DFT results

PBEsol+DMFT run on NbCoNiAl in F-43m, (110) surface, 6.3 Å film finished: calculated bandgap energy = 0.00 eV
r2SCAN+D3(BJ)-ATM+SOC run on In4Te2SeS in R3m finished: calculated largest energy gap near the Fermi level = 0.555 eV, calculated highest occupied to lowest unoccupied eigenvalue gap = 0.555 eV
DFT-LDA run on ScZrN2(11-20) slab in R-3m, No. 166, thickness t = 11.2 Å (remark: doubtful: it includes the strain energy of another functional's geometry) finished: specific surface energy = 3.17 J/m²
PET-MAD-S 1.6 (machine-learned potential) run on In12GaSn3 in P4/mmm, neutral Ga interstitial, 32-atom cell, from the pure elements finished: defect formation energy = 0.38 eV
DFT-LDA run on TiV2N in P4/nmm, No. 129, neutral vanadium on the Ti site, 32-atom host supercell, chemical potentials taken from the elemental phases (remark: doubtful: it includes the strain energy of another functional's geometry) finished: defect formation energy = 1.35 eV
MACE-MPA-0 (machine-learned potential) run on Rh2In2Sn in P4/mbm finished: atomic volume = 19.3 Å³ per atom
DFT-LDA run on rock-salt AgCl in Fm-3m, (001) surface, 8.2 Å film (remark: doubtful: it includes the strain energy of another functional's geometry) finished: specific surface energy = 0.37 J/m²
r²SCAN run on SrSc2In3 in P4/mmm, (101) surface, 3.5 Å film finished: specific surface energy = 1.12 J/m²
GGA-PBEsol run on Cd3SnSe4 in I-42m, (100) surface, 6.2 Å film finished: calculated bandgap energy = 0.75 eV
DFT-LDA run on Y6ZnSe5(010) slab in C2/m, No. 12, thickness t = 6.1 Å finished: average DOS within approximately ±0.2 eV of the Fermi level = 0.580 states/eV per atom
HSE run on In2GeSiO7 in Cm finished: calculated largest energy gap near the Fermi level = 4.265 eV, calculated highest occupied to lowest unoccupied eigenvalue gap = 4.265 eV
DFT-LDA run on Ti3Ta3Ge4 in C2, neutral Ti vacancy (site 1 of 2), 30-atom cell, from the pure elements (remark: doubtful: it includes the strain energy of another functional's geometry) finished: defect formation energy = 3.39 eV
GGA-PBEsol run on Cs2NaFeBr6 in I4/mmm, No. 139, Rb-on-Cs substitution (Rb(Cs)), 1 in every 6 substituted (remark: not the ground state) finished: energy of substitution = 0.26 eV
GGA-PBEsol run on Y2SnN(11-20) slab in R-3m, No. 166, thickness t = 7.0 Å finished: specific surface energy = 1.35 J/m²
r²SCAN run on InGaS3 in P61, No. 169 finished: calculated largest energy gap near the Fermi level = 2.631 eV, calculated highest occupied to lowest unoccupied eigenvalue gap = 2.631 eV; vs measured: band gap = 2.73 eV (imaging spectroscopic ellipsometry)
GGA-PBEsol run on Zr2IrZn(010) slab in P21/m, No. 11, thickness t = 8.6 Å finished: specific surface energy = 1.94 J/m²
HISS run on Sc4RhPd2Ag in R-3m, No. 166 finished: average DOS within approximately ±0.2 eV of the Fermi level = 0.434 states/eV per atom
HSE03 run on CoPt3, (111) film, about 11 Å thick, with Ti for the outermost Co finished: average DOS within approximately ±0.2 eV of the Fermi level = 0.657 states/eV per atom, electron spin polarization in an energy window around EF = 9.47 %, maximum atom-resolved spin moment = 2.529 μ_B
GGA-PBEsol run on TaNb2, film with its surfaces parallel to the (001) planes, ≈10 Å thick, Nb → Hf substitution at the outermost Nb sites (remark: doubtful) finished: average DOS within approximately ±0.2 eV of the Fermi level = 1.225 states/eV per atom
r2SCAN+D3(BJ) run on Si3GeS8 in I-42m, No. 121 finished: bulk modulus B = 36 GPa
HSE run on HfRu2In in P4/mmm, No. 123 finished: average DOS within approximately ±0.4 eV of the Fermi level = 0.409 states/eV per atom
HISS run on CaMg2Cu4 in I4/mcm, (101) surface, 11.1 Å film finished: calculated bandgap energy = 0.00 eV
r²SCAN run on TiMo2Al(110) slab in F-43m, No. 216, thickness t = 4.4 Å finished: work function = 4.51 eV
GGA-PBEsol run on Mg4Zr4Pd7Pt in Cm, No. 8 finished: average DOS within approximately ±0.4 eV of the Fermi level = 0.613 states/eV per atom, formation energy referenced to the P63/mmc phases of MgZrPd2 and MgZrPt2 = -5.950 meV/atom
revTPSS run on MnSn4Te5 in I4, No. 79 (remark: doubtful: it includes the strain energy of another functional's geometry) finished: formation energy per atom = -0.26 eV/atom
HSE run on HfSiO4 in I41/amd, No. 141, Ag-on-Hf substitution (Ag(Hf)), 1 in every 6 substituted (remark: doubtful: the moment doesn't fit the electron count, so bands are partly filled on this k-mesh) finished: calculated largest energy gap near the Fermi level = 4.686 eV, calculated highest occupied to lowest unoccupied eigenvalue gap = 0.000 eV, net spin magnetic moment per cell = 1.5 μ_B, maximum atom-resolved spin moment = 0.213 μ_B; vs measured: undoped HfSiO4 (amorphous): band gap = 6.0 eV
WC run on Ba3Lu2O6 in I4/mmm, (101) surface, 12.6 Å film finished: E_vac − E_CBM = 1.03 eV
r²SCAN run on BeZn4S3Te2 in R3m, No. 160, Ag-on-Zn substitution (Ag(Zn)) (site 3 of 4), doped with 6.25% silver finished: unit cell dimension a = 3.934 Å, lattice constant c = 49.28 Å, mean dopant–neighbour distance over the 4 closest atoms = 2.622 Å, per-atom volume change ΔV/V0 = -0.028 %
DFT-LDA run on NaBaGaF6 in P312, No. 149, neutral interstitial H (H(i)), simulation box of 27 atoms finished: net spin magnetic moment per cell = 1 μ_B
r²SCAN run on Ag7Al in P-1, No. 2, neutral Ag self-interstitial (Ag(i)), Ag-rich case, periodic cell with 24 atoms finished: defect formation energy = 2.20 eV
r²SCAN run on GeAs2Te4 in R-3m, No. 166, I-on-Te substitution (I(Te)) (6-fold site), 1 in every 16 substituted (remark: doubtful: it includes the strain energy of another functional's geometry) finished: energy of substitution = 0.23 eV
DFT-LDA run on Y5Co2Cu in Fmmm, No. 69 finished: average DOS within approximately ±0.4 eV of the Fermi level = 1.111 states/eV per atom